Calculations on CsTlInNbTe4 (I222) with GGA-PBEsol yield an electron band mass of 0.77 m_0. Calculations on ScNbGe (P4/nmm) with r²SCAN+D3(BJ) yield a D(E) averaged from about 0.2 eV below to about 0.2 eV above E_F of 0.951 states/eV per atom. Calculations on CaMg5Bi4 (P-3m1) with r²SCAN yield a frequency of the lowest Γ-point optical mode (negative values denote imaginary frequencies) of 33.68 1/cm, an average lattice thermal conductivity at 300 K of 1.331 W/(m·K), a lattice contribution to the thermal conductivity normal to the c axis at 300 K of 1.278 W/(m·K), a c-axis phonon thermal conductivity κ_ph at T = 300 K of 1.437 W/(m·K) and a mean phonon thermal conductivity κ_ph at 300 K, excluding phonon-isotope scattering of 1.340 W/(m·K). Calculations on BaSr3Ag4Se6 (Cm) with N12 yield a volume per atom of 25.8 Å^3/atom. With rSCAN, we obtain for Ca2IrB (R3m) a formation energy per atom of -0.43 eV per atom. Calculations on Mg4SeTe3 (R3m) with r²SCAN+rVV10 yield a calculated direct gap E_g,dir of 2.511 eV. Calculations on OsCu5 (Cmmm) (on the lattice of OsPt5) with r²SCAN yield a frequency of the lowest Γ-point optical mode (negative values denote imaginary frequencies) of 84.00 1/cm. Calculations on Cu3PSe4 (I-42m) with GGA-PBEsol yield a bulk elastic modulus of 75 GPa. With GGA-PBEsol, we obtain for TaRu5Al4 (P4/mmm) (remark: without LO-TO splitting) a maximum zone-center phonon frequency (no LO-TO splitting) of 360 1/cm. Calculations on Ca4ZnHg3As4 (P1) with GGA-PBEsol yield a Voigt–Reuss–Hill shear modulus of 23.12 GPa, a Hill Young's modulus E_H of 60.51 GPa, a highest zone-center phonon frequency of the computed cell of 215.2 1/cm, an E_mix (ref. CaZnAs and CaHgAs, both C2/m) of -7.533 meV atom⁻¹, a ν_VRH of 0.309 and a polycrystalline P-wave velocity of 3.602 km/s. With DSH, we obtain for CaMgTl2Br6 (R-3) a calculated E_gap of 5.67 eV. Calculations on MgCd2ZnTe4 (R3m) with MACE-MPA-0 (machine-learned potential) yield a bulk elastic modulus of 36 GPa. Calculations on Mg3VO4 (P2/c) with HSE yield a calculated direct gap E_g,dir of 3.364 eV and a maximum site-projected spin moment of 2.348 μ_B. Calculations on fluorite-type CoSi2 (-1% biaxial strain in the (111) plane) with SCAN+rVV10 yield a volume per atom of 12.2 Å^3/atom. When unstrained CoSi2 (Fm-3m) is measured, the volume is 12.87 Å³/atom (diffraction). With HSE06+BSE, we obtain for ilmenite MgTiO3 (+2% biaxial strain in the (11-20) plane) a ground-state direct-exciton binding energy of 0.914 eV, an optical gap (lowest bright exciton) of 4.296 eV and a 589 nm refractive index with excitonic contributions included of 2.225. Measurements on unstrained MgTiO3 (geikielite (hexagonal), R-3) find a refractive index of 2.19 (mean index). With DD-RSH-CAM, we obtain for Y2CN2O2 (P-3m1) a calculated direct gap E_g,dir of 6.190 eV. Calculations on YTeBr (P4/nmm) with GGA-PBEsol (remark: without LO-TO splitting) yield a maximum zone-center phonon frequency (no LO-TO splitting) of 195 1/cm. With r²SCAN+D3(BJ), we obtain for LiH3SO (C2/m) a directionally averaged hole effective mass (harmonic mean) of 1.598 m_0 and a highest zone-center phonon frequency of the computed cell of 3789 1/cm. With r²SCAN+SOC, we obtain for Cu3Sn (P6_3/mmc) (+2% biaxial strain in the (0001) plane) (remark: doubtful) a strain energy of 5.850 meV atom⁻¹. With r²SCAN+D3(BJ), we obtain for montroydite (HgO) (Pnma) an energy relative to the P3221 phase of -2.67 meV atom⁻¹. Calculations on Nb2Ti2GeSi (P4mm) with GGA-PBEsol yield a D(E) averaged from about 0.2 eV below to about 0.2 eV above E_F of 0.646 states/eV per atom, a Voigt–Reuss–Hill shear modulus of 82.14 GPa, a Hill Young's modulus E_H of 212.8 GPa, an elastic stiffness c11 of 236.3 GPa, an elastic stiffness c12 of 170.2 GPa and an elastic stiffness c13 of 100.4 GPa. Calculations on CsCdP (P6_3/mmc) with PET-OMAD-S (machine-learned potential) yield a volume per atom of 31.8 Å^3/atom. Calculations on In3BN3P (P3m1) (-1% biaxial strain in the (11-20) plane) with optB88-vdW yield a volume per atom of 15.2 Å^3/atom. Calculations on YTlPbI6 (P312) with r²SCAN yield a directionally averaged hole effective mass (harmonic mean) of 2.046 m_0.